DFT results

| formula | space group | case | expt. | functional | remark | result |
|---|---|---|---|---|---|---|
| Mn$_{5}$Co$_{6}$Ga | Cmmm, #65 | - | - | HSE06 hybrid DFT | doubtful: the cell isn't fully relaxed | electronic density of states near the Fermi level (within about 0.4 eV) 0.472 states/eV per atom; spin polarization around the Fermi energy -46.39 %; highest spin magnetic moment among all atomic sites 3.905 μ_B |
| YLu$_{3}$Cu$_{4}$C$_{4}$ | Pmm2, #25 | - | - | SevenNet-l3i5 (machine-learned potential) | - | volume 15.5 Å³ per atom |
| MnRh$_{2}$In | P4/mmm, #123 | -1% biaxial strain parallel to (001) | - | optB86b-vdW | - | net magnetization 1.08 μ_B/atom |
| AgSnTlS$_{3}$ | Cmcm, #63 | - | - | HSE06 hybrid DFT | - | computed minimum direct band gap 1.075 eV; optical transition energy (median) 4.154 eV |
| In$_{5}$AlN$_{4}$P$_{2}$ | R3, #146 | - | - | PET-OMAD-S (machine-learned potential) | - | C$_{44}$ 35.84 GPa; ν (Hill average) 0.315; Vickers hardness predicted by an empirical model 6.371 GPa; speed of sound (longitudinal, polycrystalline) 5.242 km s⁻¹; transverse wave speed c$_{T}$ in a polycrystalline solid 2.722 km s⁻¹; θ$_{D}$ from elastic constants 349.5 K |
| Mo$_{2}$Cu$_{3}$Ni$_{3}$ | P-6m2, #187 | - | - | WC | - | electronic density of states near the Fermi level (within about 0.2 eV) 1.306 states/eV per atom |
| Rb2LaInO4 | P2/m | on the lattice of Rb2LaYO4 | - | SevenNet-l3i5+D3(BJ) (machine-learned potential) | - | bulk modulus B$_{0}$ 63 GPa |
| CF5NS2 | P-1 | +2% biaxial strain in the (100) plane | - | HSE06+D3 | - | longest C–X distance (X = first-shell neighbor) 1.216 Å |
| BaLaFeRuO$_{6}$ | P-42$_{1}$m, #113 | - | - | HSE06 hybrid DFT | - | net magnetization 0.70 μ_B/atom |
| Ba$_{2}$Cl$_{3}$Br | P-3m1, #164 | - | - | HSE06 hybrid DFT | - | CBM effective mass 0.44 mₑ |
| Hf$_{2}$Rh$_{2}$Zn | Immm, #71 | - | - | SevenNet-l3i5 (machine-learned potential) | - | shear modulus (VRH average) 21.62 GPa; aggregate Young's modulus Y (VRH) 62.16 GPa; ν (Hill average) 0.437; speed of sound (longitudinal, polycrystalline) 4.043 km s⁻¹; transverse wave speed c$_{T}$ in a polycrystalline solid 1.349 km s⁻¹; θ$_{D}$ from elastic constants 175.8 K |
| β-As$_{2}$Te$_{3}$ | - | +1.5% biaxial strain parallel to (0001) | unstrained As2Te3 (C2/m): volume 28.35 Å³/atom (300 K, diffraction) | rev-vdW-DF2 | - | volume 28.5 Å³ per atom |
| tetragonal TlInTe2 | I4/mcm | -3% biaxial strain in the (100) plane | - | GW (G0W0@PBE) | - | computed minimum direct band gap 1.153 eV |
| CaPdCl$_{6}$ | R-3m, #166 | - | - | PET-OMat-S+D3(BJ) (machine-learned potential) | - | lowest optical-branch frequency at the BZ center (negative for an imaginary mode) -60.02 cm^-1 |
| Ca$_{2}$MnI$_{6}$ | P-31m, #162 | at 1 gigapascals | - | CAM-B3LYP | - | highest spin magnetic moment among all atomic sites 4.531 μ_B |
| MoGa$_{6}$ | Fm-3m, #225 | - | - | DFT (PBEsol) | doubtful: the cell is unstable against strain in DFT | C$_{11}$ 134.9 GPa; C$_{12}$ 76.24 GPa; C$_{44}$ -15.97 GPa |
| BaSrHf2O6 | R3m | on the lattice of BaSrTi2O6 | - | HSE06 hybrid DFT | doubtful | hole eff. mass (directional harmonic avg.) 1.077 mₑ |
| Pb$_{3}$Nb$_{2}$O$_{8}$ | R-3m, #166 | - | - | DFT-LDA | - | hole eff. mass (directional harmonic avg.) 0.891 mₑ |
| CoPtSi2Zr | F222, No. 22 | - | - | DFT (PBEsol) | - | electronic density of states near the Fermi level (within about 0.4 eV) 0.584 states/eV per atom |
| Cs2ScCl5 | P4/mmm | - | - | r2SCAN meta-GGA | doubtful | CBM effective mass 2.72 mₑ |
| Na$_{2}$PbSiSe$_{4}$ | I-42m, #121 | - | - | DFT (PBEsol) | - | lowest optical-branch frequency at the BZ center (negative for an imaginary mode) -30.88 cm^-1; ε$_{∞}$ (isotropic average) 7.206; directionally averaged long-wavelength refractive index 2.684; linear birefringence (e-ray index minus o-ray index) 0.573 |
| HfVSeTe$_{3}$ | Pm, #6 | - | - | EV93 | - | net magnetization 0.22 μ_B/atom |
| Ge$_{3}$Si$_{8}$C | P3m1, #156 | - | - | DFT-LDA | doubtful: it includes the strain energy of another functional's geometry | ΔE$_{f}$ 0.23 eV atom⁻¹ |
| MgSnPAs | I2$_{1}$2$_{1}$2$_{1}$, #24 | - | - | HSE06 hybrid DFT | - | ΔE$_{f}$ -0.39 eV atom⁻¹ |
| Na$_{3}$TaSeTe$_{3}$ | R3m, #160 | - | - | DFT (PBEsol) | - | lowest optical-branch frequency at the BZ center (negative for an imaginary mode) 55.09 cm^-1 |
| Li$_{2}$PbGeSe$_{4}$ | I-42m, #121 | - | - | AM05 | - | lowest optical-branch frequency at the BZ center (negative for an imaginary mode) 24.77 cm^-1 |
| Pb$_{2}$SnTi$_{3}$O$_{9}$ | P4/mmm, #123 | - | - | r2SCAN+rVV10 | - | computed band gap 1.59 eV |
| ZrCo$_{2}$Ge$_{3}$ | I4/mmm, #139 | - | - | BEEF-vdW | - | electronic density of states near the Fermi level (within about 0.4 eV) 0.633 states/eV per atom |
| Nb3S2Te4 | P3m1 | - | - | DFT-LDA | - | electronic density of states near the Fermi level (within about 0.2 eV) 1.151 states/eV per atom |
| orthorhombic SiS$_{2}$ | - | uniaxial strain ∥ [001]: +2%, transverse dimensions constant | - | MACE-MPA-0+D3(BJ) (machine-learned potential) | - | energy difference ΔE with respect to the unstrained lattice 3.740 meV per atom; uniaxial stress (tension positive) 2.462 GPa |
| Cr2GaN | R3m | no spin | - | vdW-DF-C09 | - | electronic density of states near the Fermi level (within about 0.4 eV) 1.052 states/eV per atom |
| K2MgPbI6 | Fm-3m | - | - | PET-OMAD-S (machine-learned potential) | - | volume 42.9 Å³ per atom |